{"compound": "zinc-blende SnC", "space_group": "F-43m", "method": "PET-OMAD-S (machine-learned potential)", "volume per atom [A^3/atom]": 15.9}
{"compound": "Si4GeC3", "space_group": "P-43m, no. 215", "method": "GGA-PBE", "volume per atom [A^3/atom]": 12.9}
{"compound": "TaNbWCo9", "space_group": "R3m", "method": "PET-OMat-S (machine-learned potential)", "volume per atom [A^3/atom]": 11.9}
{"compound": "Ge4TeS3", "space_group": "R3m", "method": "GGA-PBEsol", "volume per atom [A^3/atom]": 22.7}
{"compound": "HfTi2", "space_group": "P-6m2, no. 187", "method": "PET-OMAD-S (machine-learned potential)", "volume per atom [A^3/atom]": 18.1}
{"compound": "Ba2LaNbO6", "space_group": "C2/m, no. 12", "method": "GGA-PBEsol", "volume per atom [A^3/atom]": 15.8, "lab value": "volume = 16.10 Å³/atom (diffraction)"}
{"compound": "chalcopyrite zinc silicon phosphide", "method": "SevenNet-0 (machine-learned potential)", "volume per atom [A^3/atom]": 19.3}
{"compound": "PtAu", "space_group": "R-3m", "method": "GGA-PBEsol", "volume per atom [A^3/atom]": 15.9}